Computed values

PBE gives Mn2AlAs3 (P-6m2) (on the lattice of Sc2AlAs3) a net magnetization of 1.23 μ_B/atom.
LAK predicts that GaAlO3 (Pm-3m) has an average DOS within approximately ±0.2 eV of the Fermi level of 0.379 states/eV per atom.
HSE06 gives a free-standing 2D crystal of manganese(II) chloride (MnCl2) (on the lattice of MgCl2) a calculated electronic band gap of 4.56 eV.
PBEsol gives Rh (Fm-3m) an electronic density of states at the Fermi level N(EF) of 1.260 states/eV per atom, a Fermi-surface average of vF of 6.285 10⁵ m/s, a GH of 165.6 GPa, a VRH-averaged elastic modulus E of 416.4 GPa, a C11 of 448.6 GPa and a C12 of 205.0 GPa. Measurements on it find a shear modulus of 154.2 GPa (single crystal, Voigt average of elastic constants measured at room temperature), a Young's modulus of 386 GPa (293 K, 99% purity), a C11 of 413 GPa (fcc, 300 K) and a C12 of 194 GPa (fcc, 300 K).
LAK gives PbZnSSe (P3m1) a reciprocal of the direction-averaged inverse hole effective mass of 0.579 m₀.
PBE gives WMoO5 (Amm2) (-1.5% biaxial strain in the (100) plane) a cell volume per atom of 13.1 A^3/atom.
PBE+D3(BJ) predicts that ordered Ga0.5Al0.5P (P3m1) has a cell volume per atom of 20.2 A^3/atom.
PBE gives GdRh3B (Pm-3m) (-3.6% uniaxial strain along [001]) a net magnetization of 1.38 μ_B/atom. Experiment gives unstrained GdRh3B (cubic perovskite, Pm-3m) a saturation moment per atom of 1.384 μB (powder, in a saturating field, SQUID magnetometry).
PBEsol+D3 predicts that InB2N3 (P-6m2) (on the lattice of GaB2N3) has an average DOS within approximately ±0.4 eV of the Fermi level of 0.325 states/eV per atom.
LDA predicts that titanium disulfide (TiS2) (P-3m1) (-1.2% uniaxial strain along [1-100]) (remark: without LO-TO splitting) has a highest Γ-point phonon frequency of 398 cm-1.
PBE gives Ba5P4 (Pnma) (+1.6% uniaxial strain along [001]) (remark: doubtful) a conduction-band effective mass of 1.47 m₀.
PW91 gives MgCd3S2Se2 (Cm) (-3% biaxial strain in the (001) plane, other dimensions held) a conduction-band effective mass of 0.14 m₀.
PBE gives PtCu4Al2 (R3m) (+1.6% uniaxial strain along [0001]) an average DOS within approximately ±0.2 eV of the Fermi level of 0.336 states/eV per atom, a ΔE vs. the undeformed cell of 1.960 meV/atom and a σ_uniaxial (tensile > 0) of 2.762 GPa.
rev-vdW-DF2 gives ordered W0.75Mo0.25SeTe (P3m1) (-3% biaxial strain in the (0001) plane) a ΔE vs. the undeformed cell of 26.44 meV/atom and an average of the two in-plane principal stresses (tension taken as positive) of -6.268 GPa.
r2SCAN predicts that Al4NPAs2 (Cm) has a lattice constant a of 13.77 angstrom, a b-axis length of 3.756 angstrom, a cell parameter along the c axis of 6.467 angstrom, a mass per unit volume of 3.390 g cm⁻³, a mean nearest-neighbor separation of 2.165 angstrom and a β (conventional cell) of 117.6 degrees.
rev-vdW-DF2 predicts that ordered MoSe0.75Te1.25 (Pm) (-2% biaxial strain in the (001) plane) (remark: doubtful) has a conduction-band effective mass of 0.46 m₀.
rev-vdW-DF2 gives Ga4Se3S (P3m1) (-4.5% biaxial strain in the (0001) plane) a cell volume per atom of 22.6 A^3/atom.
LDA gives antiferrodistortive strontium titanate (-3% biaxial strain in the (001) plane) a calculated direct gap Eg,dir of 2.222 eV. In the lab, unstrained SrTiO3 (I4/mcm) shows a band gap of 3.2 eV (single crystal, 4.2 K, spectroscopic ellipsometry).
LDA gives ordered PbS0.2Se0.8 (R3m) a ΔEf of -0.30 eV atom⁻¹.
LDA predicts that vanadium dioxide (VO2) (Pmc21) (remark: not the ground state; doubtful: the cell's symmetry or starting geometry may have kept it from a lower structure) has a net magnetization of 0.00 μ_B/atom.
rev-vdW-DF2 gives β-sodium thioantimonate (-1% uniaxial strain along [111]) (remark: doubtful: the differences between the cells may be largely numerical noise or rounding) a cell volume per atom of 22.8 A^3/atom. Experimentally, unstrained Na3SbS4 (P-421c) has a volume of 23.39 Å³/atom (diffraction).
PBEsol predicts that FeNiSbBr (P3m1) has an average DOS within approximately ±0.2 eV of the Fermi level of 1.288 states/eV per atom, a Fermi-surface average of vF of 1.845 10⁵ m/s, a spin polarization P close to the Fermi level of -63.61 % and a highest spin moment of any atom of 2.120 Bohr magnetons.
PBE gives manganese tetraboride (MnB4) (Pnnm) (spins ferromagnetic) a cell volume per atom of 7.3 A^3/atom. Experimentally, MnB4 (C2/m) has a volume of 7.33 Å³/atom (diffraction).
r2SCAN predicts that Ba2SbVO6 (Pm) (remark: doubtful: the k-mesh, or the interpolation on it, may be too coarse) has a highest spin moment of any atom of 0.448 Bohr magnetons.
PBE predicts that ordered In0.25Al0.75As (P-43m) (+1.5% uniaxial strain along [001]) has a reciprocal of the direction-averaged inverse hole effective mass of 0.185 m₀, a ΔE vs. the undeformed cell of 1.113 meV/atom and a σ_uniaxial (tensile > 0) of 0.990 GPa.
PBE predicts that PdNi3 (Cmmm) (-0.5% uniaxial strain along [001]) has a calculated electronic band gap of 0.00 eV.
r2SCAN predicts that ordered Zr0.5Ti0.5SnS4 (C2/m) (-3.6% biaxial strain in the (001) plane, other dimensions held) has a ΔE vs. the undeformed cell of 24.31 meV/atom and an average of the two in-plane principal stresses (tension taken as positive) of -5.016 GPa.
PBEsol predicts that ordered Ge0.5Si0.5C (R3m) has a cell volume per atom of 11.2 A^3/atom.
optB88-vdW predicts that TiWAl6 (C2/m) has a ΔEf of -0.30 eV atom⁻¹.
WC predicts that a free-standing 2D crystal of gallium arsenide (GaAs) (remark: doubtful) has an average DOS within approximately ±0.2 eV of the Fermi level of 0.113 states/eV per atom.
PBE+D3(BJ) predicts that NbW3S8 (Pmm2) (+0.5% biaxial strain in the (010) plane) has a maximum first-shell bond length around sulfur of 2.455 angstrom and an εzz (z normal to the (010) plane) of -0.132 %.
r2SCAN gives YPdIn (F-43m) a bulk modulus B of 81 GPa.